Calculated properties

As measured, SnO (P4/nmm) has a formation enthalpy of -1.481 eV/atom (298 K, Barin thermochemical tables). According to optB86b-vdW, SnO in C2/c has a heat of formation of -1.36 eV/atom.
At the DFT (r2SCAN) level, Ba3CuZnSb3 in R3 shows a heat of formation of -0.95 eV/atom.